Computed values

Task: estimate the r2SCAN+SOC result for the (11-20) surface plane of hexagonal SrAlGe (strontium aluminum germanide) (No. 187) (film thickness 10.7 Å).
Answer: workfunction 3.72 eV

Task: estimate the DFT (PBEsol) result for the (001) surface plane of monoclinic NbO2 (niobium oxide) (No. 12) (film thickness 12.6 Å).
Answer: workfunction 2.80 eV

Task: estimate the DFT (PBE) result for orthorhombic MoSiO4 (100) (No. 65) (film thickness 9.5 Å).
Answer: workfunction 6.18 eV

Task: estimate the DFT (PBEsol) result for CsCl-type MgPd (110) (No. 221) (film thickness 11.3 Å).
Answer: workfunction 3.84 eV

Task: estimate the DFT-LDA result for cubic GeCo (110) (No. 221) (film thickness 10.4 Å) (remark: doubtful).
Answer: workfunction 4.91 eV

Q: What does DFT (PBEsol) give for MnP-type CrP (100) (No. 62) (film thickness 7.9 Å) (remark: doubtful)?
A: The workfunction is 4.98 eV.

Task: estimate the DFT-LDA result for tetragonal WSi2 (110) (film thickness 6.8 Å).
Answer: workfunction 4.58 eV
In the lab, WSi2 (I4/mmm) shows a work function of 4.62 eV.

Task: estimate the DFT (PBE) result for the (11-20) surface of TiAl (P-6m2) (10.1 Å film).
Answer: workfunction 3.45 eV

Q: What does DFT (PBEsol) give for monoclinic intermetallic NiFe (100) (No. 12) (film thickness 12.2 Å)?
A: The workfunction is 5.02 eV.

Q: What does DFT (PBEsol) give for beta-tin Si (001) (film thickness 8.6 Å)?
A: The workfunction is 4.76 eV.
In the lab, Si (Fd-3m) shows a work function of 4.85 eV (single crystal, (001) face, 2x1 reconstructed clean surface).

Task: estimate the r2SCAN meta-GGA result for the (11-20) surface plane of hexagonal TaWN2 (tantalum tungsten nitride) (No. 187) (film thickness 8.7 Å).
Answer: workfunction 4.63 eV

Q: What does optB88-vdW give for orthorhombic ordered PtGe0.5Si0.5 (100) (No. 31) (film thickness 5.5 Å)?
A: The workfunction is 4.99 eV.

Task: estimate the LAK result for fcc Yb (001) (film thickness 5.4 Å) (remark: doubtful).
Answer: workfunction 2.45 eV
In the lab, Yb (Fm-3m) shows a work function of 2.6 eV.

Task: estimate the DFT (PBEsol) result for α-Ti (0001) (No. 194) (film thickness 4.6 Å).
Answer: workfunction 4.33 eV
In the lab, it shows a work function of 4.45 eV ((0001) face).

Q: What does DFT (PBE) give for the (100) surface plane of orthorhombic LiYAlSi2 (lithium yttrium aluminum silicide) (No. 44) (film thickness 8.1 Å)?
A: The workfunction is 3.77 eV.

Task: estimate the r2SCAN meta-GGA result for the (10-10) surface plane of hexagonal MoP (molybdenum phosphide) (No. 194) (film thickness 14.0 Å).
Answer: workfunction 4.85 eV

Task: estimate the PBE+D3(BJ) result for a two-dimensional crystal of monoclinic ordered Hf0.5Ti0.5Se2 (No. 12) (3-layer).
Answer: workfunction 5.31 eV

Task: estimate the DFT (PBE) result for MnP-type NiSi (100) (film thickness 5.2 Å).
Answer: workfunction 4.90 eV
Measurements on NiSi (Pnma) find a work function of 4.82 eV.

Q: What does rev-vdW-DF2 give for tetragonal WGeSi (110) (No. 107) (film thickness 11.5 Å)?
A: The workfunction is 4.56 eV.

Task: estimate the DFT-LDA result for a two-dimensional crystal of rhombohedral GeSb2Se2Te2 (No. 160) (2-layer) (remark: doubtful).
Answer: workfunction 5.26 eV

Q: What does DFT (PBEsol) give for the (110) surface of RuNiCu3 (I4mm) (7.1 Å film)?
A: The workfunction is 4.85 eV.

Task: estimate the r2SCAN+rVV10 result for a two-dimensional crystal of monoclinic TaSnSe4 (tantalum tin selenide) (No. 10) (2-layer).
Answer: workfunction 5.47 eV

Q: What does DFT (PBEsol) give for a (0001) film of Pb (about 12 Å thick, with Ge for the outermost Pb)?
A: The workfunction is 4.75 eV.

Task: estimate the r2SCAN meta-GGA result for bcc Ta (110) (film thickness 9.3 Å).
Answer: workfunction 4.91 eV
Experiment gives it a work function of 4.8 eV (bcc, (110) face).

Task: estimate the DFT (PBE) result for the (10-10) surface of SiC (P63/mmc) (12.4 Å film).
Answer: workfunction 5.91 eV
Experimentally, SiC (phase not stated) has a work function of 3.5 eV (effective Richardson value, thermionic emission).

Task: estimate the DFT-LDA result for a two-dimensional crystal of trigonal ZrTe2 (zirconium telluride) (No. 164) (1L).
Answer: workfunction 5.11 eV

Q: What does r2SCAN+rVV10 give for orthorhombic ordered Zr0.5Ti0.5N (001) (No. 59) (film thickness 12.4 Å)?
A: The workfunction is 3.10 eV.

Task: estimate the PW91 result for the (100) surface plane of orthorhombic NbIrSi (niobium iridium silicide) (No. 62) (film thickness 9.6 Å).
Answer: workfunction 4.61 eV

Q: What does DFT (PBEsol) give for a (110) film of W (about 11 Å thick)?
A: The workfunction is 4.89 eV.

Q: What does DFT (PBE) give for the (110) surface plane of cubic HfFeSe (hafnium iron selenide) (No. 216) (film thickness 6.1 Å) (remark: doubtful)?
A: The workfunction is 3.57 eV.

Task: estimate the DFT-LDA result for the (001) surface of KFeSe2 (C2/c) (5.2 Å film) (remark: not the ground state; doubtful).
Answer: workfunction 4.77 eV

Task: estimate the DFT (PBEsol) result for trigonal In3TeSeS (11-20) (No. 156) (film thickness 6.2 Å).
Answer: workfunction 4.37 eV